Calculated properties

Calculations on monoclinic Ge1 Se2 Te3 Y6 (C2/m) with DFT-PBEsol yield a minimum optical phonon frequency ω_min at the Γ point (imaginary modes negative) of 66.80 cm^-1.

With DFT (r2SCAN), we obtain for monoclinic MnPS3 (manganese phosphorus trisulfide) (C2/m) a largest single-site spin moment (m_max) of 4.378 μB. Measurements on it find an ordered moment of 4.43 μB (for Mn, by neutron diffraction).

Calculations on the (010) surface of PbFe2HfO6 (Pmn21) (11.1 Å film) with hybrid DFT (HSE06) (remark: not the ground state) yield an avg. NN distance rNN of 2.022 angstrom, a film thickness (nucleus to nucleus) of 10.04 angstrom and a shortest nearest-neighbor distance of 1.877 angstrom.

With DFT (r2SCAN), we obtain for a neutral Zn-site vacancy (VZn) in hexagonal Co3Zn intermetallic (P-6m2) (36-atom cell) an average nearest-neighbor outward relaxation at the defect site of -0.043 angstrom and a max. displacement of host atoms of 0.064 angstrom.

With r²SCAN+rVV10, we obtain for the (11-20) surface of rhombohedral SrPdF6 (strontium palladium fluoride) (R-3m) (3.6 Å film) a surface formation energy of 0.38 J m⁻².

With HSEsol, we obtain for tetragonal Pd2NiIn3 intermetallic (P4/mmm) a volume per atom of 16.1 A^3/atom.

With DFT (r2SCAN), we obtain for the (010) surface of orthorhombic MnFe7 intermetallic (Cmmm) (3.9 Å film) a DOS within ~0.2 eV of EF of 1.041 states/eV per atom, a spin polarization P close to the Fermi level of -69.96 % and a largest single-site spin moment (m_max) of 3.992 μB.

Calculations on Si at the B position (SiB) (site 2 of 2) in tetragonal Al2 B3 N5 (I-4m2) (6.67% Si) with mBJ yield a computed largest gap near EF of 3.987 eV and a computed E_LUMO − E_HOMO of 0.000 eV.

Calculations on TaCuZn2 (Cmmm) with hybrid DFT (HSE06) yield a volume per atom of 14.5 A^3/atom.

With DFT (LDA), we obtain for the (110) surface of TiMo3 (Fm-3m) (11.0 Å film) a work function φ of 4.74 eV.

Calculations on the tetragonal C1 Sb2 Sc2 Y2 (100) surface (I4/mmm) (8.9 Å film) with DFT-PBEsol yield a work function φ of 3.40 eV.

With r²SCAN+D3(BJ)+SOC, we obtain for F at the N position (FN) (site 2 of 2) in hexagonal Hf4ZnN3 (hafnium zinc nitride) (P6_3/mmc) (1 in 18) a DOS within ~0.4 eV of EF of 0.324 states/eV per atom.

With DFT (r2SCAN), we obtain for monoclinic O6 Si2 V1 (C2/c) a shortest nearest-neighbor distance of 1.605 angstrom.

With optB88-vdW, we obtain for W at the Ge position (WGe) in thortveitite-type scandium pyrogermanate (C2/m) (1 in 6) a net spin magnetic moment per cell of 2 μB and a largest single-site spin moment (m_max) of 1.269 μB.

With r²SCAN-L, we obtain for Pb substituting for Al (next to 6 Al, 2 Cu and 6 Ru) in Ru5CuAl6 (C2/m) (1 in 12) a DOS within ~0.4 eV of EF of 0.479 states/eV per atom.

Calculations on a nanosheet of rhombohedral Ge6 In1 Te8 (R-3) (2 layers) with r²SCAN+rVV10 yield a cleaving energy of 0.36 J m⁻².

With DFT (r2SCAN), we obtain for the orthorhombic MnCoGe (010) surface (7.4 Å film) an avg. NN distance rNN of 2.393 angstrom, a film thickness (nucleus to nucleus) of 6.228 angstrom and a shortest nearest-neighbor distance of 2.287 angstrom.

Calculations on the (110) surface of cubic HfPtCuIn intermetallic (F-43m) (6.8 Å film) with DFT (r2SCAN) yield a work function φ of 4.36 eV.

With DFT-PBEsol, we obtain for the (010) surface of Li2TaO3 (C2/m) (8.8 Å film) an electron affinity of 2.86 eV.

Calculations on the (111) surface of cubic Cs2CeI6 (cesium cerium iodide) (Fm-3m) (6.8 Å film) with DFT-PBEsol yield an avg. NN distance rNN of 3.192 angstrom, a film thickness (nucleus to nucleus) of 3.484 angstrom and a shortest nearest-neighbor distance of 2.994 angstrom.

Calculations on a neutral Pb-site vacancy (VPb) in trigonal La2PbI2 (lanthanum lead iodide) (P-3m1) (35-atom cell, from the pure elements) with r²SCAN+rVV10 (remark: doubtful: it includes the strain energy of another functional's geometry) yield an E_f of 3.05 eV.

With DFT (r2SCAN), we obtain for a neutral Cu vacancy in CuI3 (P-1) (32-atom cell, Cu-rich) an E_f of 0.86 eV.

With DFT (r2SCAN), we obtain for the (11-20) surface of ScPdSi (P-6m2) (6.3 Å film) an avg. NN distance rNN of 2.544 angstrom and a film thickness (nucleus to nucleus) of 4.371 angstrom.

Calculations on Pb at the Sn position (PbSn) in rhombohedral SrIrZnSn intermetallic (R3m) (1 in 8) with hybrid DFT (HSE06) yield a DOS within ~0.4 eV of EF of 0.340 states/eV per atom.

With DFT-PBEsol, we obtain for neutral interstitial La (La_{i}) in triclinic LaTiO3 (lanthanum titanium trioxide) (P-1) (30-atom cell, from the pure elements) an E_f of 0.79 eV.

With SevenNet-0 (machine-learned potential), we obtain for Sr2LiAg3Al2Se8 (P2) (remark: doubtful: it relaxed to a cell whose proportions differ from the given one's by over 8%) a compression modulus of 31 GPa.

With PBEsol+DMFT, we obtain for the (010) surface of Fe3Ni (Immm) (9.8 Å film) a largest long-lived d-shell local moment in the paramagnetic state of 2.481 μB and a maximum instantaneous local moment of a d shell of 2.727 μB.

With WC, we obtain for the (100) surface of CdZn4Te5 (I-4) (4.9 Å film) a computed bandgap of 1.91 eV.

Calculations on monoclinic Ti3AlC (titanium aluminum carbide) (C2/m) with r²SCAN+D3(BJ)+SOC yield a DOS within ~0.4 eV of EF of 0.632 states/eV per atom.

With DSH, we obtain for tetragonal rutile tin dioxide a computed largest gap near EF of 4.125 eV and a computed E_LUMO − E_HOMO of 4.125 eV. In experiments on SnO2 (P42/mnm), the band gap is 3.6 eV (tetragonal).

With hybrid DFT (HSE06), we obtain for a neutral Ag-site vacancy (VAg) (site 6 of 7) in monoclinic Pt5Ag7 intermetallic (Pm) (36-atom cell, Ag-rich) (remark: doubtful: it includes the strain energy of another functional's geometry) an E_f of 1.16 eV.

With hybrid DFT (HSE06), we obtain for a neutral N-site vacancy (VN) (next to 2 Ca, 3 Y and 1 Zr) in monoclinic CaY3Zr2N6 (calcium yttrium zirconium nitride) (C2/m) (36-atom cell, from the pure elements) (remark: doubtful: it includes the strain energy of another functional's geometry) an E_f of 3.50 eV.